MACE-MPA-0 (machine-learned potential) run on Au6Mn5 (Immm) (remark: not the ground state) finished: cell volume per atom = 17.4 Å³ per atom
HSE06 run on Au3CuIr4Ni2Pt6 (P1), at 1.5 GPa finished: cell volume per atom = 14.5 Å³ per atom
PET-OMat-S+D3(BJ) (machine-learned potential) run on C6H11AuCl2S3 (P212121), +1% uniaxial strain along [001] finished: cell volume per atom = 12.1 Å³ per atom [experiment: unstrained C6H11AuCl2S3 (P212121): volume 12.50 Å³/atom (173 K, diffraction)]
PBEsol run on AgAl (Pmma) finished: cell volume per atom = 16.1 Å³ per atom [experiment: AgAl (R-3m): volume 17.18 Å³/atom (diffraction)]
SevenNet-0 (machine-learned potential) run on PdPtTa6 (Pm-3), uniaxial strain ε = +0.8% along [111] finished: cell volume per atom = 17.6 Å³ per atom
PBEsol run on AlTe6Y3 (R-3) finished: cell volume per atom = 30.9 Å³ per atom
r2SCAN run on Ge5Si2 (R3m), at 6 GPa finished: cell volume per atom = 20.6 Å³ per atom
MACE-MPA-0 (machine-learned potential) run on GaO3V (P63/mmc) finished: cell volume per atom = 10.7 Å³ per atom